First-principles data

alpha-SnS [Pnma], (010) slab, 4.0 Å thick by HSE06@PBE → calculated band-gap energy 1.84 eV [measured: bulk SnS (orthorhombic (GeS-type, Pnma)): band gap 1.16 eV (single crystal, 20 K, x-polarised optical absorption)]
MgBrI [P3m1], atomically thin sheet, number of layers: 1 by DFT (LDA) → calculated band-gap energy 3.40 eV
ordered ScIn₀.₅Ga₀.₅O₃ [P-3m1], (10-10) slab, 5.8 Å thick by DFT-HSE06 → calculated band-gap energy 2.84 eV
titanium vanadium telluride (TiVTe₄) [P2/m], atomically thin sheet, number of layers: 1 by LDA (VWN) → calculated band-gap energy 0.00 eV
hafnium zirconium titanium selenide (HfZrTiSe₆) [Cm], atomically thin sheet, number of layers: 1 by PBE+D3(BJ) → calculated band-gap energy 0.00 eV
Na2Pt4Se3S3 [Cm] by mBJ → calculated band-gap energy 1.32 eV
In₃P₂As [P3m1] by HSE06@PBE → calculated band-gap energy 0.82 eV
gallium phosphide (GaP), (110) slab, 7.8 Å thick by PBEsol+D3(BJ) → calculated band-gap energy 1.28 eV [measured: bulk GaP (zincblende, F-43m): band gap 2.25 eV (300 K)]
scandium gallium oxide (ScGaO₃) [Pnma] by DFT-r2SCAN → calculated band-gap energy 5.11 eV
tetragonal YOF [P4/nmm], (100) slab, 9.5 Å thick by HSE06@PBE → calculated band-gap energy 5.10 eV [measured: bulk YOF (R-3m): band gap 7.2 eV (powder)]
zincblende SiC, (110) slab, H-terminated 7.7 Å slab by PBE+D3(BJ) → calculated band-gap energy 2.25 eV [measured: bulk SiC (3C, F-43m): band gap 2.36 eV (approximate)]
Mo4Se5S3 [Cm], sheet, 2 layers by HSE06@PBE → calculated band-gap energy 1.67 eV